DFT results

Task: estimate the DFT (PBEsol) result for Sc8TeSe3 (space group Amm2).
Answer: energy of formation -0.99 eV per atom

Q: What does PET-MAD-S 1.6 (machine-learned potential) give for LaY3Po4 (space group Pm-3m)?
A: The energy of formation is -1.18 eV per atom.

Q: What does DFT (PBEsol) give for Al_i^0 in Nb4AlC2As (space group P-6m2) (32 atoms per supercell, pure elements as reference)?
A: The defect formation energy is 1.12 eV.

Q: What does DFT (PBEsol) give for Cu4As (space group I4/m)?
A: The elastic constant C33 is 182.5 GPa, the elastic constant C44 is 51.59 GPa, the Poisson's ratio (Hill average) is 0.378, the longitudinal speed of sound in a polycrystal is 4.678 km/s, the transverse speed of sound in a polycrystal is 2.073 km/s and the elastic Debye temperature is 301.4 K.

Q: What does r2SCAN+D3(BJ) give for the (110) Au2AgAl surface (space group P4/mmm) (8.7-Å-thick slab) (remark: doubtful)?
A: The density of states within about 0.2 eV of the Fermi level is 0.312 states/eV per atom.

Q: What does DFT (PBEsol) give for Ti6CrMn3Ir2 (space group Amm2)?
A: The density of states within about 0.4 eV of the Fermi level is 0.768 states/eV per atom, the spin polarisation near the Fermi level is -23.49 %, the largest spin moment on one atom is 0.951 μB and the energy of mixing from Ti6CrMn5 and Ti6CrIr5 in the Cmmm structure is -92.07 meV/atom.

Q: What does DFT (LDA) give for a thin film exposing the (001) face of NdTeCl (about 8 Å thick, with sulfur in place of the outermost tellurium)?
A: The largest spin moment on one atom is 3.530 μB.

Experimentally, LaBr3 (P63/m) has a = 7.965, c = 4.512 Å (diffraction).
Task: estimate the DFT (r2SCAN) result for hexagonal lanthanum(III) bromide.
Answer: lattice constant a 8.072 Å and lattice constant c 4.513 Å